Calculated properties

crystal, symmetry, method, calculated band gap [eV], lab value
Mg₂CdSe₃, Cmc2₁, an optimally tuned hybrid with spin-orbit coupling, 3.69, -
MgBe35(CN2)36, I-42m, HSE06, 5.06, -
TlBrF, Pm, HSE06+D3, 2.93, -
YbB4, P4/mbm, r2SCAN+rVV10, 0.00, -
Ag₂HgSiSe₃S, Pmn2₁, G0W0 with spin-orbit coupling, 1.33, -
NbGe2, P6222, revTPSS, 0.00, "band gap = 0 eV (a metal, no gap)"
Gd₂Ru₃Al, P6₃/mmc, r2SCAN, 0.00, -
LiCu₂Sn, P6₃/mmc, r2SCAN, 0.00, -